First-principles data

Within BEEF-vdW, intermetallic MoAl3 (Fmmm, #69) is found to have a cell volume per atom of 15.2 Å³/atom. As measured, MoAl3 (Cm) has a volume of 15.11 Å³/atom (diffraction).